DFT results

In the lab, WS2 (R3m) shows an optical gap of 2.02 eV (film, 1 layer, photoluminescence band centre). Within r²SCAN+rVV10, a 2D slab of rhombohedral tungsten(IV) sulfide (2 layers) is found to have a calculated E_gap of 1.5 eV.
Sr2Bi3 (Immm) was studied in LDA, where its calculated E_gap equals 0.0 eV.